DFT results

compound	symmetry	system	functional	remark	result	lab value
BaCa3S4	P4/mmm	-	LDA	-	lowest optical phonon at the zone centre (negative if imaginary) 60.30 cm⁻¹	-
ZnAlGaO4	Imma	-	PBEsol	-	energy of formation -2.3 eV per atom	-
layered perovskite Sr2VO4	-	(100) in-plane biaxial strain of +0.8%	r²SCAN+D3(BJ)-ATM	-	volume 13 Å³ per atom	unstrained Sr2VO4 (I4/mmm): volume 13.22 Å³/atom (diffraction)
InAsO4	I4_1/a, No. 88	-	LDA	without LO-TO splitting	top optical phonon 753 cm⁻¹	-
CuBr3	R-3m, No. 166	-	PBEsol	without LO-TO splitting	top optical phonon 180 cm⁻¹	-
Cd2Sn3O8	C2/m, No. 12	pressurized to 6 GPa	r²SCAN	-	longest distance from Cd to its first shell of neighbours 2.387 Å; change in volume -4.640 %	-
Hg2AgAlS4	I-42m, No. 121	-	PBEsol	-	lowest optical phonon at the zone centre (negative if imaginary) 27.79 cm⁻¹	-
Na3BiS4	I-43m, No. 217	-	r²SCAN-L	-	energy of formation -0.8 eV per atom	-
Fe2PtPd	Cmmm	-	PBEsol+SOC	-	calculated band gap 0.0 eV	-
wurtzite BeO	P6_3mc, No. 186	-	HSE06+BSE	-	binding energy of the lowest direct exciton 0.661 eV; energy of the lowest bright exciton 8.925 eV; refractive index at 589 nm with excitons 1.789	exciton binding energy 175 meV, or 0.175 eV (wurtzite), refractive index 1.73
Ba2ZnO2Br2	C2/m	-	r²SCAN	-	energy of formation -2.5 eV per atom	-
K4CdP2	R-3m, No. 166	-	PBEsol	-	density 2.234 g/cm³; mean distance to the nearest neighbour 2.893 Å; lattice constant a 5.630 Å; lattice constant c 26.87 Å; mean distance from P to its nearest neighbour 2.390 Å	a = 5.681 Å (single crystal, single-crystal X-ray diffraction)
Cu2NiPt	P4/mmm, No. 123	with the lattice vectors of Cu2NiCo	LDA	-	net moment 0.0 μB per atom	-
Li2ThSnSe4	P2/m, No. 10	-	PBEsol	doubtful	static permittivity 34	-
ZrRu2Si	Fm-3m, No. 225	-	vdW-DF-cx	-	volume 15 Å³ per atom	-
TiO2(H)	-	-	GW (G₀W₀@r²SCAN)	-	calculated smallest direct gap 4.332 eV	TiO2 (anatase, I41/amd): smallest direct gap 3.98 eV (experiment quoted from earlier work)
CaGa2O4	P2_1, No. 4	-	SevenNet-0+D3(BJ) (machine-learned potential)	-	volume 14 Å³ per atom	CaGa2O4 (P21/c): volume 13.29 Å³/atom (diffraction)
CdZnO2	P-4m2, No. 115	-	PBEsol0+SOC	-	calculated smallest direct gap 2.019 eV	-
Pt5SiAs	P4/mmm, No. 123	-	HSE06	-	calculated band gap 0.0 eV	-
Y3Rh2Ag	P4/mmm, No. 123	(001) in-plane biaxial strain of +1.5%	r²SCAN	-	lowest optical phonon at the zone centre (negative if imaginary) 52.34 cm⁻¹	-
SnGeSi4	I-4m2	-2.25% biaxial strain in the (001) plane, other dimensions held	HSE06	-	calculated smallest direct gap 0.854 eV	-
Co2Zn2Ge	P-3m1, No. 164	-	SevenNet-0 (machine-learned potential)	-	elastic constant C44 34.53 GPa; Poisson's ratio (Hill average) 0.344; longitudinal speed of sound in a polycrystal 4.555 km/s; transverse speed of sound in a polycrystal 2.224 km/s; elastic Debye temperature 310.3 K	-
Y2ScN3	Immm	-	PBEsol	-	volume 13 Å³ per atom	-
TaN2F4	P-1, No. 2	uniaxial [001] strain of +1.5%	LDA	-	density of states within about 0.2 eV of the Fermi level 0.667 states/eV per atom	-